DFT results

[PBEsol] Sr5Sc2Nb3Te5 in I4/mmm, tetragonal: mean atomic volume = 30.2 Å³/atom
[r2SCAN] Ti4SiC3 in P63/mmc, hexagonal: mean atomic volume = 11.6 Å³/atom
[r2SCAN] MnUO4 in Pbcn: mean atomic volume = 12.5 Å³/atom [expt.: MnUO4 (Imma): volume 13.06 Å³/atom (diffraction)]
[r²SCANh] Y7Sc4SbN12 in P3m1, trigonal: mean atomic volume = 13.6 Å³/atom